How well do first-principles methods describe alpha-quartz GeO2 (P3221)?

### C13
| source | value | notes |
|---|---|---|
| SevenNet-l3i5 (machine-learned potential) | 25.14 GPa | calculated |
| DFT-LDA | 31.53 GPa | calculated |
| PET-OMat-S (machine-learned potential) | 23.19 GPa | calculated |
| r²SCAN | 25.24 GPa | calculated |
| SevenNet-0 (machine-learned potential) | 22.11 GPa | calculated |
| MACE-MPA-0 (machine-learned potential) | 26.73 GPa | calculated |
| GGA-PBEsol | 23.6 GPa | calculated |
| rigid-ion Morse (force field) | -6.17 GPa | calculated |
| PET-OMAD-S (machine-learned potential) | 21.63 GPa | calculated |
| GGA-PBE | 23.84 GPa | calculated |
| measured | 32 GPa | single crystal, Brillouin scattering |

### Bulk modulus
| source | value | notes |
|---|---|---|
| PET-OMat-S (machine-learned potential) | 37.6 GPa | calculated |
| SevenNet-0 (machine-learned potential) | 34.96 GPa | calculated |
| DFT-LDA | 47.46 GPa | calculated |
| rigid-ion Morse (force field) | 9.88 GPa | calculated |
| GGA-PBEsol | 37.68 GPa | calculated |
| r²SCAN | 41.3 GPa | calculated |
| GGA-PBE | 37.77 GPa | calculated |
| SevenNet-l3i5 (machine-learned potential) | 38.85 GPa | calculated |
| PET-OMAD-S (machine-learned potential) | 35.74 GPa | calculated |
| MACE-MPA-0 (machine-learned potential) | 41.15 GPa | calculated |
| measured | 39.1 GPa | α-quartz |
| measured | 35 GPa | quartz |
| measured | 42 GPa | single crystal, from measured single-crystal elastic constants |

### C12
| source | value | notes |
|---|---|---|
| r²SCAN | 23.85 GPa | calculated |
| GGA-PBEsol | 21.31 GPa | calculated |
| SevenNet-0 (machine-learned potential) | 15.99 GPa | calculated |
| MACE-MPA-0 (machine-learned potential) | 23.07 GPa | calculated |
| SevenNet-l3i5 (machine-learned potential) | 21.3 GPa | calculated |
| PET-OMat-S (machine-learned potential) | 18.31 GPa | calculated |
| PET-OMAD-S (machine-learned potential) | 20.04 GPa | calculated |
| GGA-PBE | 20.6 GPa | calculated |
| rigid-ion Morse (force field) | -11.03 GPa | calculated |
| DFT-LDA | 34.39 GPa | calculated |
| measured | 22 GPa | single crystal, Brillouin scattering |
| measured | 25.1 GPa | single crystal, Brillouin scattering |

### Cohesive energy
| source | value | notes |
|---|---|---|
| GGA-PBE | 4.91 eV/atom | calculated |
| r²SCAN | 4.95 eV/atom | calculated |
| r2SCAN+rVV10 | 5.05 eV/atom | calculated |
| measured | 4.9094 eV per atom | hexagonal, 0 K |

### Volume
| source | value | notes |
|---|---|---|
| WC | 13.25 Å³/atom | calculated |
| GGA-PBEsol | 13.62 Å³/atom | calculated |
| MACE-MPA-0 (machine-learned potential) | 14.37 Å³/atom | calculated |
| rigid-ion Morse (force field) | 16.62 Å³/atom | calculated |
| GGA-PBE | 14.37 Å³/atom | calculated |
| r2SCAN+rVV10 | 13.18 Å³/atom | calculated |
| HSE | 14.08 Å³/atom | calculated |
| DFT-LDA | 12.78 Å³/atom | calculated |
| CHGNet 0.3.0 (machine-learned potential) | 14.42 Å³/atom | calculated |
| RPBE | 15.14 Å³/atom | calculated |
| revPBE+D3 | 13.55 Å³/atom | calculated |
| SevenNet-0+D3(BJ) (machine-learned potential) | 13.59 Å³/atom | calculated |
| r²SCAN | 13.59 Å³/atom | calculated |
| AM05 | 13.65 Å³/atom | calculated |
| measured | 13.54 Å³/atom | 298 K, diffraction |
| measured | 13.53 Å³/atom | diffraction |

### C44
| source | value | notes |
|---|---|---|
| r²SCAN | 34.63 GPa | calculated |
| DFT-LDA | 25.33 GPa | calculated |
| rigid-ion Morse (force field) | 19.76 GPa | calculated |
| GGA-PBEsol | 31.66 GPa | calculated |
| PET-OMAD-S (machine-learned potential) | 31.31 GPa | calculated |
| GGA-PBE | 32.21 GPa | calculated |
| MACE-MPA-0 (machine-learned potential) | 31.98 GPa | calculated |
| SevenNet-l3i5 (machine-learned potential) | 33.57 GPa | calculated |
| SevenNet-0 (machine-learned potential) | 32.28 GPa | calculated |
| PET-OMat-S (machine-learned potential) | 34.72 GPa | calculated |
| measured | 38.6 GPa | single crystal, Brillouin scattering |
| measured | 37 GPa | single crystal, Brillouin scattering |

### Formation energy
| source | value | notes |
|---|---|---|
| SevenNet-l3i5+D3(BJ) (machine-learned potential) | -1.652 eV/atom | calculated |
| revPBE+D3 | -1.41 eV/atom | calculated |
| MACE-MPA-0+D3(BJ) (machine-learned potential) | -1.827 eV/atom | calculated |
| GGA-PBEsol | -1.661 eV/atom | calculated |
| HSE | -1.684 eV/atom | calculated |
| SevenNet-0 (machine-learned potential) | -1.666 eV/atom | calculated |
| r²SCAN | -1.76 eV/atom | calculated |
| MACE-MPA-0 (machine-learned potential) | -1.79 eV/atom | calculated |
| GGA-PBE | -1.585 eV/atom | calculated |
| DFT-LDA | -1.895 eV/atom | calculated |
| PBE+D3(BJ) | -1.587 eV/atom | calculated |
| WC | -1.581 eV/atom | calculated |
| PW91 | -1.595 eV/atom | calculated |
| SevenNet-l3i5 (machine-learned potential) | -1.615 eV/atom | calculated |
| measured | -132.2 kcal/mol, or -1.911 eV/atom | formation enthalpy, hexagonal, 298 K |

### Highest zone-center phonon (calculated without LO-TO splitting)
| source | value | notes |
|---|---|---|
| rigid-ion Morse (force field) | 1041 cm⁻¹ | calculated |
| GGA-PBE | 882.3 cm⁻¹ | calculated |
| GGA-PBEsol | 902.6 cm⁻¹ | calculated |
| PET-OMAD-S (machine-learned potential) | 898.2 cm⁻¹ | calculated |
| DFT-LDA | 914 cm⁻¹ | calculated |
| PET-OMAD-S+D3(BJ) (machine-learned potential) | 894.7 cm⁻¹ | calculated |
| r²SCAN | 944 cm⁻¹ | calculated |
| PET-OMat-S (machine-learned potential) | 885.6 cm⁻¹ | calculated |
| MACE-MPA-0 (machine-learned potential) | 850.6 cm⁻¹ | calculated |
| measured | 960 cm⁻¹ | Raman |

### Longitudinal speed of sound
| source | value | notes |
|---|---|---|
| r²SCAN | 4.264 km/s | calculated |
| PET-OMAD-S (machine-learned potential) | 3.997 km/s | calculated |
| rigid-ion Morse (force field) | 3.321 km/s | calculated |
| MACE-MPA-0 (machine-learned potential) | 4.336 km/s | calculated |
| GGA-PBE | 4.233 km/s | calculated |
| GGA-PBEsol | 4.091 km/s | calculated |
| PET-OMat-S (machine-learned potential) | 4.299 km/s | calculated |
| SevenNet-l3i5 (machine-learned potential) | 4.274 km/s | calculated |
| SevenNet-0 (machine-learned potential) | 4.14 km/s | calculated |
| measured | 4.1 km/s | α-quartz, polycrystal |